Simulation summary

- orthorhombic Ti₃Cu (Immm): EAM (force field) bulk modulus B_0 110 GPa
- orthorhombic ordered Ga₀.₇₅Al₀.₂₅P₀.₅Sb₀.₅ (Amm2): r²SCAN (remark: without LO-TO splitting) highest-frequency Γ mode without LO–TO splitting 402 cm-1
- K2LaYO4 (P2/m): SCAN (remark: doubtful: it includes the strain energy of another functional's geometry) ΔE_f -3.0 eV/atom
- triclinic TlVOBr₃Cl (P1): LDA isotropic shear modulus μ (Hill approximation) 16.72 GPa, aggregate Young's modulus Y (VRH) 41.80 GPa, Voigt-Reuss-Hill Poisson ratio ν_VRH 0.250
- rhombohedral Al₂B₂P₃Sb (R3m): PBEsol electron effective mass 0.36 mₑ
- tetragonal germanium disulfide (I4̄2d): optB88-vdW (remark: doubtful: it includes the strain energy of another functional's geometry) ΔE_f -0.4 eV/atom; vs measured: GeS2 (P21/c): formation enthalpy = -125 kJ/mol (at 298 K, by fluorine bomb calorimetry)
- orthorhombic ordered Cd₀.₂Hg₀.₈S₀.₂Te₀.₈ (Imm2): PBEsol bulk modulus B_0 45 GPa
- Ti2ZrNi (P4/mmm): mBEEF volume 16 Å3/atom